First-principles data

HfSnS2Se2, 2D sheet
functional: PBE
remark: doubtful
work function: 6.0 eV

beta-Ga2O3 (space group C2/m), (100) surface, 12.1 Å film
functional: PBE
electron affinity: 5.0 eV
expt.: electron affinity 4 eV (single crystal, (100) face, photoemission spectroscopy)

tetragonal Ca3Cu2O4Cl2 (space group I4/mmm, no. 139), (101) face, 3.8 Å slab
functional: r2SCAN
remark: doubtful: it includes the strain energy of another functional's geometry
surface energy: 0.9 J/m2

monoclinic AlCl3 (space group C2/m, no. 12), 2D sheet, number of layers: 2
functional: PBE0@PBE
theoretical band gap: 7.6 eV

KH2P (space group P21/m)
functional: r2SCAN
theoretical band gap: 2.5 eV

tetragonal RuCuAg (space group I4mm, no. 107), (100) face, 3.9 Å slab
functional: PBEsol
surface energy: 1.8 J/m2

Mg2SSe (space group P3m1)
functional: PBE
lattice constant a: 4.150 Å
lattice constant c: 6.679 Å
density: 2.661 g/cm³
mean distance to the nearest neighbour: 2.498 Å
shortest distance between two atoms: 2.466 Å

Mo2S2SeTe (space group P3m1), N substituting for Se (site 1 of 2), 1 in 6
functional: PBE+rVV10L
theoretical gap between filled and empty levels: 0.000 eV